Sn2RbTlI6 (P4/mmm, no. 123) by DFT-HSE06 -> calculated smallest direct gap 0.953 eV
stannite ZnCu2GeTe4 by PET-OMat-S (machine-learned potential) -> volume per atom 28.0 Å^3/atom
ordered Cd0.5Zn0.5S (Ima2, no. 46) by HSE06@PBE -> calculated energy gap 2.39 eV
ZrSeTe (P-6m2) by PBE+D3(BJ) -> bulk elastic modulus 35 GPa
ordered InP0.5As0.5 (Pm, no. 6) by GFN1-xTB (tight binding) -> bulk elastic modulus 60 GPa
Tl2Ge2Br3I3 (Cm) by LAK -> directional harmonic mean hole mass ⟨1/mh*⟩⁻¹ 0.053 m₀
AlGaInP3 (P3m1, no. 156), +1% isotropic strain within the (0001) plane by HSEsol -> calculated smallest direct gap 1.827 eV
demicheleite-(Br) (bismuth sulfobromide) by revPBE+D3(BJ) -> volume per atom 26.0 Å^3/atom; vs lab value: volume = 26.00 Å³/atom (diffraction)
AlIn2As3 (I-4m2, no. 119) by DFT-r2SCAN -> Debye temperature from elastic wave velocities 287.0 K
Nb2Ta2TiN5 (C2/m, no. 12), +3% (010) biaxial strain, out-of-plane dimension fixed by DFT-PBEsol -> calculated energy gap 0.00 eV
PdK2C2 (P-3m1, no. 164) by DFT-PBEsol -> calculated energy gap 1.36 eV; vs lab value: optical gap = 2.55 eV (at the absorption edge's inflection point, at an unstated temperature, by diffuse reflectance, on a powder)
CoMnSrAs2 (I-4m2, no. 119), -0.8% isotropic strain within the (001) plane by DFT-PBEsol (remark: doubtful) -> a-axis length 3.862 Å, lattice constant c 12.01 Å, crystallographic density Dx 6.511 g/cm^3, mean nearest-neighbour distance 2.507 Å, minimum first-shell coordination distance d_min of As 2.329 Å, first-shell As bond distance (max.) 2.329 Å
HgCd5S5Se (P3m1, no. 156) by Stillinger-Weber (force field) -> second-order elastic constant C44 33.40 GPa, Voigt-Reuss-Hill Poisson ratio ν_VRH 0.251, longitudinal sound speed in the polycrystalline material 4.472 km s⁻¹, aggregate shear-wave velocity VS 2.579 km s⁻¹, Debye temperature from elastic wave velocities 290.3 K
B2 ZnAu (Pm-3m, no. 221) by DFT-PBEsol -> volume per atom 15.3 Å^3/atom; vs lab value: volume = 15.58 Å³/atom (diffraction)
PbSnCa4O8 (P2/m, no. 10), -3% isotropic strain within the (100) plane by DFT-PBE -> volume per atom 13.3 Å^3/atom
ordered Sn0.375Si0.625 (Cm, no. 8), uniaxial strain ∥ [100]: -2.4% by LAK -> calculated energy gap 0.00 eV
ordered Cd0.2Zn0.8S (I-4m2, no. 119), +1% isotropic strain within the (110) plane by DFT-PBE -> volume per atom 21.4 Å^3/atom
TiTaNbN3 (Imm2), +1.2% shear strain between [010] and [100] by DFT-PBEsol -> mean density of states in a window of roughly ±0.2 eV centred on EF 0.424 states/eV per atom, strain energy per atom 0.548 meV atom⁻¹, stress in shear 1.428 GPa
SnSiC2 (P3m1) by PET-MAD-S 1.6 (machine-learned potential) -> enthalpy of formation 0.37 eV/atom
VLiO2 (I41/amd, no. 141), uniaxial strain ∥ [110]: +1.2% by MACE-MPA-0 (machine-learned potential) -> strain energy per atom 0.188 meV atom⁻¹, uniaxial stress (tension positive) 0.519 GPa
TiTa2NbO8 (C2/m) by PET-OMat-S (machine-learned potential) -> frequency of the lowest Γ-point optical mode (negative values denote imaginary frequencies) -77.48 cm⁻¹
PbSiGe2 (P-4m2, no. 115) by DFT-PBE (remark: doubtful) -> mean density of states in a window of roughly ±0.2 eV centred on EF 0.092 states/eV per atom
RbCs5I6 (P-3m1, no. 164) by DFT-PBEsol -> second-order elastic constant C13 8.72 GPa, second-order elastic constant C33 13.23 GPa, second-order elastic constant C44 8.27 GPa
ordered Sn0.25Si0.75 (P-4m2, no. 115), +3% isotropic strain within the (001) plane by DFT (LDA) -> strain energy per atom 15.89 meV atom⁻¹, mean in-plane normal stress in the tension-positive convention 3.642 GPa
Sn4Cd4CuAu (C2, no. 5) by rSCAN (remark: doubtful: it includes the strain energy of another functional's geometry) -> enthalpy of formation 0.07 eV/atom
Al8C3Sn3 (C2/m, no. 12) by DFT-PBEsol -> volume per atom 17.4 Å^3/atom
MgGe2ZrO5 (P3m1, no. 156) by rVV10 -> directional harmonic mean hole mass ⟨1/mh*⟩⁻¹ 4.601 m₀
HgMn2Te3 (I-4m2, no. 119), FM ordering by DFT-PBEsol -> a-axis length 4.496 Å, lattice constant c 18.74 Å, crystallographic density Dx 6.078 g/cm^3, mean nearest-neighbour distance 2.713 Å
Al2YbLaO6 (P-3m1, no. 164), 10 GPa by rSCAN (remark: 4f levels left out) -> calculated energy gap 4.47 eV
Y2AlGaO6 (R3) by DFT-r2SCAN -> enthalpy of formation -3.16 eV/atom
NbTa2HfC4 (P2/m, no. 10) by DFT-r2SCAN -> minimum first-shell coordination distance d_min of Hf 2.276 Å, first-shell Hf bond distance (max.) 2.280 Å
Al2LuLaO6 (R32, no. 155) by DFT-PBEsol (remark: without LO-TO splitting) -> top zone-centre optical mode 759 cm⁻¹